{"formula": "pristine CoSi2(111) terminated by a complete Si–Co–Si triple layer", "case": "Si atom (bonded to 3 H and N; one of 3 alike) of intact adsorbed trisilylamine, surface concentration Γ = 0.91 nm⁻²", "xc": "RPBE ΔSCF on r²SCAN+rVV10 geometries", "remark": "its lab check passed, but had no case like this; at best metastable, as a reacted form is lower", "Si 2p3/2 binding energy (referenced to the Fermi level, calibrated to one measured line) [eV]": 101.14, "ΔEB(Si 2p3/2) relative to the substrate line [eV]": 1.64}
{"formula": "monoclinic (P21/c) Hf0.5Zr0.5O2 with Sc on 6.25% of the cation sites and compensating vacancies on 1.56% of the O sites", "case": "clamped to the polar phase's (111) plane at -2% biaxial strain, in its own lowest orientation, one quasi-random Hf15Zr15Sc2O63 cell", "xc": "HSE06 on r²SCAN+rVV10 geometries", "remark": "not checked against measurements; the monoclinic phase is strongly distorted", "film energy relative to the polar orthorhombic phase (Pca2_1) film [meV per formula unit]": -20.5}
{"formula": "Au1 Si3 Sr1", "sg": "I4mm, #107", "xc": "r2SCAN meta-GGA", "a-axis lattice constant [Å]": 4.423, "c [Å]": 9.923, "observed": "a = 4.409, c = 9.947 Å"}
{"formula": "MoN(CO)2* dissociation to MoN(CO)* + CO* on β-Mo2N(001) (Mo/N termination)", "xc": "rev-vdW-DF2", "remark": "this method missed its lab check; the barrier may be far too high, as the path may not begin at the reactant's lowest pose; the saddle is mainly another motion than the bond's breaking", "ETS − EIS, with the adsorbed reactant as initial state [eV]": 0.63}
{"formula": "amorphous In-Ga-Zn-O (In:Ga:Zn = 5:1:6)", "case": "O atom (bonded to 2 In and 2 Zn at 1.94 to 2.20 Å), pristine, quenched model 2", "xc": "r2SCAN meta-GGA", "remark": "such values missed their lab check; a learned potential made the glass", "nuclear quadrupole coupling constant C_Q of ¹⁷O [MHz]": -1.31, "asymmetry ηQ of the quadrupole coupling tensor": 0.39}
{"formula": "α-aluminium oxide", "sg": "R-3c, #167", "case": "selenium at the oxygen position (Se_O), spin-polarized, total moment 1 μB at charge state +3 and 0 μB at charge state +2, not the lowest-energy structure but a metastable one at charge state +3", "xc": "HSE06 hybrid DFT", "remark": "one charge is never the lowest (negative U); such energies were too low in their lab check", "vertical PL energy, conduction band electron captured by the defect at q = +3 [eV]": 5.39, "vertical valence-band-to-defect transition energy, initial charge +3 [eV]": 2.72}
{"formula": "In3AlAs4", "sg": "P-43m", "case": "interstitial Cl, an ordered alloy", "xc": "HSE06 hybrid DFT", "shortest Cl–Al separation, defect charge +1 [Å]": 2.25}
{"formula": "tetragonal rutile tin(IV) oxide", "case": "pair made of niobium at the tin position and nitrogen at the oxygen position (Nb_Sn–N_O), charge 0, atom: N with 1 Nb at 1.86 Å and 2 Sn at 2.08 to 2.11 Å, part of the defect", "xc": "r2SCAN meta-GGA", "ground-state q_Bader(N) [e]": -1.43}
{"formula": "cleavage of the ZrClBr2–Br bond in gas-phase ZrClBr3", "xc": "r²SCAN-D4//ωB97X-D3(BJ)", "remark": "not checked against measurements", "bond dissociation energy D_0 [eV]": 4.29}
{"formula": "gaseous TeH(SiMe3)", "case": "name: hydrido(trimethylsilyl)tellurium", "xc": "ωB97M-V//ωB97X-D3(BJ)", "ΔE_relax (cation, neutral geometry → cation geometry) [eV]": -0.23}
{"formula": "adsorbate-free Pt (111) facet", "case": "Cl atom (bonded to 3 Pt of the surface) of reacted SiMe3Cl (split into C3H9Si (on Pt) and Cl (on Pt)), surface concentration Γ = 0.94 nm⁻²", "xc": "RPBE ΔSCF on r²SCAN+rVV10 geometries", "remark": "not checked against measurements; other products may be lower", "core-level Cl 2p3/2 binding-energy shift (relative to Cl bonded to Si in gaseous SiMe3Cl, after adding the adsorbate-free surface's work function) [eV]": -1.21}
{"formula": "elementary step *SiI2OC(CH3)(CHC(CH3)(O)) → *acac + *SiI2 over IrSi(011) (Si-terminated, cell with b < a < c)", "case": "acac: acetylacetonate", "xc": "rev-vdW-DF2", "transition-state O–Si bond length for the bond being broken [Å]": 2.17, "magnitude of the TS imaginary frequency with the slab atoms held fixed [cm^-1]": 140, "net adsorbate charge at the transition state from Bader analysis [e]": -0.12, "E_ZPE(TS) − E_ZPE(IS) [eV]": -0.03}
{"formula": "6H-CaAlSi", "sg": "P63/mmc, #194", "case": "r2SCAN-optimized geometry", "xc": "LAK + Boltzmann transport with a constant mean free path", "remark": "the same calculation in r2SCAN missed its lab check; the mean Hall coefficient's sign depends on the scattering that is assumed; so anisotropic that a polycrystal's value can lie far from the mean", "295 K ordinary Hall coeff. (low field, B along a, − for electrons, + for holes) [×10⁻¹⁰ m³/C]": 0.191, "low-field ordinary Hall coefficient RH at 295 K for B ∥ c [×10⁻¹⁰ m³/C]": -2.16, "295 K ordinary Hall coeff. (low field, avg. over directions, − for electrons, + for holes) [×10⁻¹⁰ m³/C]": -0.593}
{"formula": "disordered RuO2 layer on Ru(0001), with 3.8 OH per nm² (a model of ruthenium's native oxide)", "case": "reaction [C4H12NSi]* + Ru(tmm)(CO)3 → [C4H12NSi]Ru(tmm)(CO)2* + CO (Ru(tmm)(CO)3 = tricarbonyl(trimethylenemethane)ruthenium) at a full inhibitor layer of bis(dimethylamino)dimethylsilane (bound by SiMe2(NMe2)2 + H* → SiC4H12N* + C2H7N; 1.9 per nm²), 1.57 nm² periodic slab, gas held at 10 Pa", "xc": "transition-state theory on rev-vdW-DF2//r²SCAN+rVV10", "remark": "not checked against measurements; an unconfirmed saddle; its electronic state is in doubt; one patch of a glass that a learned potential made; with estimated vibrations", "base-10 logarithm of the per-site net rate in s⁻¹ at 150 °C, assuming no competing reactions": -20.0, "base-10 logarithm of the per-site net rate in s⁻¹ at 250 °C, assuming no competing reactions": -16.4, "base-10 logarithm of the per-site net rate in s⁻¹ at 350 °C, assuming no competing reactions": -13.9}
{"formula": "*H2O → *OH + *H on Ir(111) predosed with oxygen to 9.7 atoms nm⁻²", "case": "surface cell area 1.03 nm²", "xc": "r²SCAN+rVV10//rev-vdW-DF2", "remark": "the same calculation in rev-vdW-DF2 missed its lab check on clean surfaces' barriers; the layer rearranges into a higher form than its reference, and a lower one may exist; the search may have missed a lower arrangement of the layer", "ETS − EIS, with the adsorbed reactant as initial state [eV]": 1.32, "activation barrier for the back reaction starting from separately adsorbed products [eV]": 0.35, "TS energy vs. gas-phase reactant [eV]": 0.78, "change in apparent activation energy relative to the clean surface, both measured from the gas phase [eV]": 0.62}
{"formula": "bare (110) face of tungsten", "case": "reaction Hf(MeCp)2Me(OMe) → C14H19HfO* + H* (by C-H scission; Hf(MeCp)2Me(OMe) = methoxo(methyl)bis(methylcyclopentadienyl)hafnium) at a full inhibitor layer of butylphosphonic acid (bound by BuPO3H2 → PC4H10O3* + ½ H2; 5.4 per nm²), less one molecule per cell,, 1.48 nm² periodic slab, gas held at 10 Pa", "xc": "transition-state theory on optB88-vdW//r²SCAN+rVV10", "remark": "not checked against measurements; from a constrained structure, not a true saddle; the final products' energy is unknown; the reference layer relaxed to a lower form; with estimated vibrations", "base-10 logarithm of the per-site net rate in s⁻¹ at 150 °C, assuming no competing reactions": -47.6, "base-10 logarithm of the per-site net rate in s⁻¹ at 250 °C, assuming no competing reactions": -39.3, "base-10 logarithm of the per-site net rate in s⁻¹ at 350 °C, assuming no competing reactions": -33.7}
{"formula": "clean TiN(100) surface", "case": "ordered monolayer of the thiol C2H6S (R-SH → RS* + ½ H2, R = ethyl), coverage 3.74 molecules nm⁻², 1 per surface cell", "xc": "rev-vdW-DF2", "remark": "not checked against measurements", "ΔE_rxn per molecule (vs uncoated surface + gas, negative if favourable) [eV]": -1.24, "area-normalised energy of reaction between the uncoated substrate and the vapour (negative when exothermic) [eV/nm²]": -4.6, "Φ_bare [eV]": 3.20}
{"formula": "aqueous cleavage of the Ga-O bond of Ga(OH)2(H2O)-OIn(OH)2(H2O) (a cluster model of an oxide of In, Ga, Zn or Sn, such as IGZO or ITO) by H2O2 (keeping its O-O bond)", "case": "microsolvated by 3 extra waters, 1 mol/L etchant, metal binds the entering ligand first", "xc": "ωB97M-V/C-PCM//B3LYP-D4", "remark": "this method missed its lab check; the change with temperature is unreliable; the metal has fewer neighbors than in many solids, so may react far more easily than its film; the metal may hold too few waters; ωB97M-V's barriers on metals are below measured ones; forms with a further bridge, which can be much lower, were left out", "log₁₀(k_TST/s⁻¹) per bond (80 °C, [etchant] = 1 M)": 6.4}
{"formula": "cleavage of the Mn(CO)–Cl bond in gas-phase MnCl(CO)", "xc": "CCSD(T)//ωB97X-D3(BJ)", "remark": "not checked against measurements; spin-contaminated; a ligand is only loosely held, with no true bond", "bond dissociation energy D_0 [eV]": 3.83}
{"formula": "gaseous GaBr3(PMe3)", "case": "name: tribromo(trimethylphosphine)gallium", "xc": "ωB97M-V without VV10//ωB97X-D3(BJ)", "remark": "not checked against measurements", "isotropic static electronic polarizability [Å³]": 23.4}
{"formula": "ceria (CeO2)", "sg": "Fm-3m", "case": "C on Ce's site", "xc": "DD-RSH-CAM", "remark": "a further charge may be stable", "most positive thermodynamically stable charge state [e]": 4}
{"formula": "lead zirconate titanate 50/50", "sg": "R3m, #160", "case": "ruthenium at the lead position (Ru_Pb), site 3a, first coordination shell 9 × O, average site–O distance 2.77 Å", "xc": "r2SCAN meta-GGA", "remark": "this charge state isn't settled", "shortest Ru–O separation, defect charge -2 [Å]": 2.10, "displacement of Ru from the lattice site in charge state -2 [Å]": 1.99}
{"formula": "amorphous SiO2 surface with OSiMe3 and OH coverages of 2.1 and 2.1 nm⁻², respectively", "case": "etch step (*O)3Si(OH) + HF(g) → (*O)2SiF(OH) + *OH (HF breaking the Si-O back bond), initial d(Si-O) = 1.60, 1.61, 1.62, 1.65 Å at the reacting Si, 1.60 Å bond broken, cell area 1.45 nm²", "xc": "HSE06-D3(BJ)//r²SCAN+rVV10", "remark": "one patch of a glass that a learned potential made; one site of one small amorphous model", "theoretical pre-reaction bandgap of the thin slab with surface states [eV]": 6.50, "slab HOMO energy vs. vacuum before the reaction step [eV]": -7.68, "vacuum-aligned LUMO level of the starting slab [eV]": -1.18, "theoretical thin-slab bandgap (transition state, surface states included) [eV]": 6.50, "theoretical post-reaction thin-slab bandgap (products adsorbed, surface states included) [eV]": 6.50}
{"formula": "one N atom replacing one O atom in amorphous In-Ga-Zn oxide (In:Ga:Zn atomic ratio 4:1:1)", "xc": "HISS", "remark": "a learned potential made the glass; not checked against measurements, and a related check on crystals missed; a single hole may be bound too weakly", "standard deviation over sites of the effective correlation energy U [eV]": 0.78}